Calculations on monoclinic PbNiCo<sub>2</sub>O<sub>4</sub> (space group P2/m) with PBEsol yield a volume of 10.8 Å³/atom.

Calculations on tetragonal Mg<sub>2</sub>CdPI<sub>2</sub>Cl (space group P4/mmm) (uniaxially strained by +2% along [001]) with PET-OMAD-S (machine-learned potential) yield a volume of 26.0 Å³/atom.

With PBEsol, we obtain for tetragonal YH<sub>2</sub>F (space group P4/mmm) (at 1.5 GPa) a volume of 18.7 Å³/atom.

Calculations on orthorhombic SiO<sub>2</sub> (space group Ima2) (uniaxially strained by +0.75% along [100]) with PBEsol yield a volume of 18.2 Å³/atom. Experimentally, unstrained SiO2 (P3221) has a volume of 13.03 Å³/atom (diffraction).

With PBE+U, we obtain for trigonal EuAl<sub>2</sub>Ge<sub>2</sub>O<sub>8</sub> (space group P-3) a volume of 15.1 Å³/atom.

Calculations on GdCu2Al10 (space group Cmcm) with PBE+U yield a volume of 16.7 Å³/atom.

Calculations on trigonal MoRuN<sub>2</sub> (space group P3m1) (at 10 GPa) with r2SCAN yield a volume of 9.8 Å³/atom.

With r2SCAN, we obtain for orthorhombic InAlPSb (space group Pmm2) a volume of 27.2 Å³/atom.

Calculations on cubic Sr<sub>2</sub>FeI<sub>6</sub> (space group Fm-3m) with MACE-MPA-0 (machine-learned potential) yield a volume of 38.4 Å³/atom.

Calculations on tetragonal CSiO<sub>4</sub> (space group I4<sub>1</sub>md) (uniaxially strained by -2.4% along [110]) with PBEsol yield a volume of 9.5 Å³/atom.

Calculations on orthorhombic ZrTiSiGe (space group Pmmm) (uniaxially strained by +3% along [001]) with r2SCAN yield a volume of 17.4 Å³/atom.

With LDA, we obtain for L12 Ni<sub>3</sub>Fe (space group Pm-3m) a volume of 10.3 Å³/atom. Measurements on it find a volume of 11.14 Å³/atom (diffraction).

With PBEsol, we obtain for AgLiSb2F12 (space group R-3m) (at 5 GPa) a volume of 15.5 Å³/atom.

Calculations on Ge3Si (space group P3m1) with PET-MAD-S 1.6 (machine-learned potential) yield a volume of 22.1 Å³/atom.

With PET-OMat-S (machine-learned potential), we obtain for trigonal RuCoNi (space group P3m1) ((0001) plane strained biaxially by +3%) a volume of 12.6 Å³/atom.

With PBEsol, we obtain for Sn2SSe (space group P4/mmm) (+0.8% uniaxial strain along [100]) a volume of 25.0 Å³/atom.

Calculations on cubic BaZrO<sub>3</sub> (relaxed from R3m) with MACE-MPA-0 (machine-learned potential) yield a volume of 15.4 Å³/atom. Experiment gives it a volume of 14.73 Å³/atom (diffraction).

Calculations on TaSi3C2Ge2 (space group P3m1) (at 4 GPa) with PBE yield a volume of 14.1 Å³/atom.

Calculations on trigonal ordered MoSe<sub>0.5</sub>Te<sub>1.5</sub> (space group P-3m1) (P-3m1 atomic arrangement with 5% mixed pairs) with rev-vdW-DF2 yield a volume of 24.3 Å³/atom.

With r2SCAN, we obtain for SrInSn (space group P63/mmc) a volume of 31.6 Å³/atom.

Calculations on In2NAs (space group P-4m2) with PET-OMAD-S (machine-learned potential) yield a volume of 21.2 Å³/atom.

With LDA, we obtain for trigonal SnBiBr (space group P3m1) a volume of 28.6 Å³/atom.

With PET-MAD-S 1.6 (machine-learned potential), we obtain for trigonal ScInGa<sub>2</sub>O<sub>6</sub> (space group P-3m1) ((0001) plane strained biaxially by +2%) a volume of 11.5 Å³/atom.

Calculations on tetragonal Sn<sub>2</sub>GeC (space group P-4m2) with PBE yield a volume of 22.5 Å³/atom.

Calculations on Cd2SeTe (space group P3m1) (+1.5% biaxial strain in the (0001) plane) with PET-MAD-S 1.6 (machine-learned potential) yield a volume of 32.6 Å³/atom.

With PET-OMAD-S (machine-learned potential), we obtain for C54 TiSi<sub>2</sub> (space group Fddd) a volume of 13.8 Å³/atom. Experiment gives TiSi2 (Fddd) a volume of 14.14 Å³/atom (diffraction).

With PBEsol, we obtain for orthorhombic ordered Hf<sub>0.25</sub>Zr<sub>0.75</sub>O<sub>2</sub> (space group Amm2) ((001) plane strained biaxially by -3%) a volume of 10.5 Å³/atom.

Calculations on orthorhombic Ti<sub>2</sub>TaPd<sub>3</sub>Ge<sub>3</sub> (space group Amm2) with r2SCAN yield a volume of 15.6 Å³/atom.

With PBE, we obtain for hexagonal HfVN<sub>2</sub> (space group P-6m2) a volume of 10.2 Å³/atom.

With PBE, we obtain for tetragonal TaNbO<sub>5</sub> (space group I4mm) a volume of 19.1 Å³/atom.

Calculations on hexagonal Zr<sub>3</sub>Al<sub>3</sub>C<sub>5</sub> (space group P6<sub>3</sub>/mmc) (uniaxially strained by +3% along [0001]) with r2SCAN yield a volume of 12.4 Å³/atom.

With LDA, we obtain for rhombohedral B<sub>5</sub>P<sub>3</sub>Sb<sub>2</sub> (space group R3m) a volume of 13.7 Å³/atom.